Computed values

Q: What does HSE06@PBE give for KNaH2 (P4/mmm, No. 123)?
A: The computed energy gap is 3.48 eV.

Q: What does DFT-LDA give for Na4I3F (Pm-3m)?
A: The computed energy gap is 3.69 eV.

Q: What does GW (G0W0 from PBE) give for BeWO4 (F-43m)?
A: The computed energy gap is 7.15 eV.

Task: estimate the PBE0 result for antiperovskite Ca3NBi (Pm-3m, No. 221).
Answer: computed energy gap 1.65 eV

Task: estimate the DFT (PBE) result for Nb3CN (R3m) (on the lattice of Zr3CN).
Answer: computed energy gap 0.00 eV

Task: estimate the DFT (PBEsol) result for Sc2Fe (I4/mcm).
Answer: computed energy gap 0.00 eV

Task: estimate the PBE+U result for MgZn2O3 (P3m1, No. 156) (+1.5% [0001] uniaxial strain, lateral dimensions fixed).
Answer: computed energy gap 2.08 eV
In the lab, MgZn2O3 (alloy, P63mc) shows a band gap of 3.99 eV (film, optical transmission).

Q: What does DFT-LDA give for RbAuTe (P6_3/mmc, No. 194)?
A: The computed energy gap is 0.00 eV.

Q: What does HSE06@PBE give for perovskite potassium magnesium fluoride (Pm-3m, No. 221)?
A: The computed energy gap is 9.62 eV.

Task: estimate the HSE06@PBE result for zinc-blende boron phosphide (F-43m, No. 216) (under an applied pressure of 5 GPa).
Answer: computed energy gap 1.93 eV
Measurements on BP (F-43m) at ambient pressure find a band gap of 2.0 eV (298 K).

Task: estimate the HSE06@PBE result for HgZn2Te3 (I-4m2, No. 119).
Answer: computed energy gap 1.30 eV

Q: What does DFT (r2SCAN) give for TiSiC2 (P3m1) (+2% uniaxial strain along [1-100], other dimensions held) (remark: doubtful: the k-points may have missed a band edge, or a crossing of bands)?
A: The computed energy gap is 1.29 eV.

Task: estimate the HSE06@PBE result for AlBN2 (Cm, No. 8) (ε_biax = +0.5% in the (001) plane).
Answer: computed energy gap 4.24 eV

Task: estimate the PBE+D3(BJ) result for 2H-silicon carbide (P6_3mc, No. 186) (ε_biax = +1.6% in the (0001) plane).
Answer: computed energy gap 2.39 eV
When unstrained SiC (2H, P63mc) is measured, the band gap is 3.2 eV.

Q: What does HSE06@PBE give for GaAlN2 (P3m1, No. 156) (in the unit cell of InAlN2)?
A: The computed energy gap is 2.78 eV.

Task: estimate the vdW-DF-cx result for NiAs-type SnCu (P6_3/mmc, No. 194) (under an applied pressure of 4 GPa).
Answer: computed energy gap 0.00 eV

Q: What does DFT (PBE) give for Al2PSb (P-4m2, No. 115) (+2% [100] uniaxial strain, lateral dimensions fixed)?
A: The computed energy gap is 0.54 eV.

Q: What does GW (G0W0 from PBEsol) give for wurtzite zinc sulphide (P6_3mc, No. 186) (under an applied pressure of 16 GPa)?
A: The computed energy gap is 4.10 eV.
Experiment gives ZnS (2H, P63mc) at ambient pressure a band gap of 3.91 eV (2 K, gap at Gamma).

Task: estimate the DFT (PBEsol) result for Ir2RhAg (P3m1, No. 156).
Answer: computed energy gap 0.00 eV

Task: estimate the r2SCAN+rVV10 result for In2AlAs2Sb (I-4m2, No. 119) (in the unit cell of In2GaAs2Sb).
Answer: computed energy gap 0.39 eV

Task: estimate the DFT (r2SCAN) result for face-centered cubic platinum (ε_biax = -3% in the (001) plane).
Answer: computed energy gap 0.00 eV
Experimentally, unstrained Pt (Fm-3m) has a band gap of 0 eV (a metal, no gap).

Task: estimate the vdW-DF2 result for tetragonal PTO (P4mm, No. 99) ((001) in-plane biaxial strain of +2%, no out-of-plane cell relaxation).
Answer: computed energy gap 1.85 eV

Task: estimate the HSE06@PBE result for InGaAlSb3 (Imm2).
Answer: computed energy gap 0.88 eV

Task: estimate the B3LYP result for lithium arsenide (Li3As) (P6_3/mmc, No. 194).
Answer: computed energy gap 1.96 eV